Calculated properties

Crystal	Space group	Theory	Volume [Å³ per atom]	experiment
BaCu₂O₂	I4/mmm	PW91	14.2	BaCu2O2 (I41/amd): volume 16.48 Å³/atom (diffraction)